{"compound": "RbCuS", "space_group": "I4/mmm", "system": "initially I-4m2", "method": "DFT (PBEsol)", "mean electronic relative permittivity": 3.547, "long-wavelength refractive index (mean over directions)": 1.883, "birefringence (extraordinary less ordinary index)": -0.239}
{"compound": "ZnTe", "method": "vdW-DF3-opt2", "volume [Å³ per atom]": 28.6, "lab value": "volume 28.08 Å³/atom (diffraction)"}
{"compound": "ScGa2AlN4", "space_group": "I-4", "method": "r2SCAN meta-GGA", "calculated smallest direct gap [eV]": 3.645}
{"compound": "PtAu3", "space_group": "P4/mmm", "system": "with the lattice vectors of NiAu3", "method": "DFT (PBEsol)", "lowest optical phonon at the zone centre (negative if imaginary) [cm⁻¹]": 95.96}
{"compound": "Ca2FeCo3Si2P2", "space_group": "C2", "system": "-1.2% (001) biaxial strain", "method": "DFT (PBEsol)", "lowest optical phonon at the zone centre (negative if imaginary) [cm⁻¹]": 172.3}
{"compound": "Hf2ZrSiO8", "space_group": "I-4", "method": "DFT (PBEsol)", "formation energy [eV per atom]": -3.35}
{"compound": "CsLiZnTe2", "space_group": "P3m1", "method": "DFT (PBEsol)", "volume [Å³ per atom]": 31.4}
{"compound": "CsCl-type RhIn", "space_group": "Pm-3m", "system": "-0.8% (110) biaxial strain", "method": "HSE06 hybrid DFT", "density of states within about 0.2 eV of the Fermi level [states/eV per atom]": 0.428, "mean Fermi velocity [10⁵ m/s]": 5.158, "energy relative to the unstrained cell [meV/atom]": 1.915, "mean in-plane stress, positive in tension [GPa]": -2.238}
{"compound": "CdSnSSe", "space_group": "P-6m2", "method": "DFT (PBEsol)", "bulk modulus [GPa]": 65}
{"compound": "HfMo5Ge2", "space_group": "P-4m2", "method": "DFT (PBEsol)", "lowest optical phonon at the zone centre (negative if imaginary) [cm⁻¹]": 133.8, "resistivity from phonons at 300 K (in the basal plane) [μΩ cm]": 24.46, "resistivity from phonons at 300 K (along c) [μΩ cm]": 36.65, "electron-phonon coupling constant λ": 0.464, "electrons' mean free path at 300 K [nm]": 4.976}
{"compound": "InSbS3", "space_group": "Cmc21", "system": "on the lattice of InSbSe3", "method": "r2SCAN+D3(BJ)", "mean distance to the nearest neighbour [Å]": 2.631, "mean distance from the S site to its first shell of neighbours [Å]": 2.780}
{"compound": "Pd2AuSbSn", "space_group": "P3m1", "method": "r2SCAN meta-GGA", "formation energy [eV per atom]": -0.29}